Computed values

Compound	Space group	System	Theory	Remark	Result	experiment
PbSrTiZrO₆	No. 216	-	PBEsol	-	average volume per atom 13.0 Å³ per atom	-
Ba5V3Ni2O15	P-3m1	-	r2SCAN	-	highest spin moment of any atom 1.510 μ_B	-
Sn5S9Se	-	sheet, +1% biaxial strain in its plane	HSE06@PBE	doubtful	ionization potential 6.98 eV	-
Mg₂Pb	No. 225	at a pressure of 4 GPa	r2SCAN	-	average volume per atom 24.4 Å³ per atom	Mg2Pb (Fm-3m) at ambient pressure: volume 26.38 Å³/atom (293 K, diffraction)
BiAuNiSn	No. 156	-	PBE	-	D(E) averaged from about 0.2 eV below to about 0.2 eV above EF 0.508 states/eV per atom; mean magnitude of the group velocity on the Fermi surface 7.065 10⁵ m/s; direction-averaged ωp 5.949 eV; ħω_p,ab 6.409 eV; free-carrier plasma energy in the c direction 4.901 eV; (ρλ)_avg over directions 11.29 10⁻¹⁶ Ω m²	-
RuPdSi₄	No. 123	-	PET-OMat-S (machine-learned potential)	-	GH 17.74 GPa; Young's modulus (Voigt–Reuss–Hill average) 51.16 GPa; second-order elastic constant C11 178.1 GPa; second-order elastic constant C12 120.8 GPa; second-order elastic constant C13 140.5 GPa; second-order elastic constant C33 163.5 GPa	-
zinc blende InP	No. 216	-	MS2	-	average volume per atom 25.7 Å³ per atom	volume 25.03 Å³/atom (diffraction)
Au₄AgIn₂Sn	No. 25	-	PET-OMat-S (machine-learned potential)	-	average volume per atom 21.4 Å³ per atom	-
MnCuZnAl	No. 99	-	MACE-MPA-0 (machine-learned potential)	-	lowest q = 0 optical phonon frequency ν_opt (minus sign if imaginary) 130.9 cm⁻¹	-
ordered Ge₀.₂₅Si₀.₇₅O₂	No. 65	(001) in-plane biaxial strain of +0.8%	LDA	-	electron band mass 0.48 m0	-
Rb2KFeF6	Fm-3m	-	MS2	-	highest spin moment of any atom 4.227 μ_B	-
ordered Zr₀.₇₅Ti₀.₂₅Se₂	No. 25	-	PBE+U	-	orientationally averaged effective hole mass (harmonic average) 0.292 m0	-
NbSiC2	P63mc	-	PET-MAD-S 1.6 (machine-learned potential)	-	GH 80.17 GPa; Young's modulus (Voigt–Reuss–Hill average) 211.7 GPa; second-order elastic constant C11 320.9 GPa; second-order elastic constant C12 76.17 GPa; second-order elastic constant C13 173.1 GPa; second-order elastic constant C33 298.5 GPa	-
Hf₄Ti₂C₃N₃	No. 6	-	PBE	-	formation enthalpy -1.37 eV/atom	-
ordered Si₀.₂₅Ge₀.₇₅	No. 115	+3.6% biaxial strain parallel to (001), zero out-of-plane strain	SevenNet-l3i5 (machine-learned potential)	-	E_strained − E_unstrained 27.57 meV per atom; direction-averaged in-plane stress σip (positive for tension) 4.934 GPa	-
Cs2PbSnI6	Pmc21	-	PW91	doubtful: it includes the strain energy of another functional's geometry	formation enthalpy -1.12 eV/atom	-
Mo2SeTe3	P3m1	-0.75% biaxial strain in the (0001) plane	PBE+D3(BJ)	-	ε⊥ (normal to the (0001) plane) 0.344 %	-
Ga₂CS	No. 160	uniaxial ε_[0001] = +2%, ε⊥ = 0	r2SCAN+D3(BJ)	-	computed Eg (direct) 1.563 eV	-
Ge2HfN4	R3m	-	PBEsol	-	average volume per atom 11.2 Å³ per atom	-
VNbO₄	No. 65	-	PET-OMat-S (machine-learned potential)	-	average volume per atom 11.6 Å³ per atom	-
anatase TiO₂	No. 141	-	r2SCAN	-	average volume per atom 11.5 Å³ per atom	volume 11.35 Å³/atom (298 K, diffraction)
CoAuSn₈	No. 21	-	PET-OMat-S (machine-learned potential)	-	GH 20.63 GPa; Young's modulus (Voigt–Reuss–Hill average) 54.48 GPa	-
Al₄TeSeS₂	No. 156	uniaxial strain ∥ [11-20]: +2%	PBE+D3(BJ)	-	average volume per atom 24.5 Å³ per atom	-
Ag₂ScAlO₄	No. 164	-	SevenNet-0 (machine-learned potential)	-	lowest q = 0 optical phonon frequency ν_opt (minus sign if imaginary) 42.35 cm⁻¹	-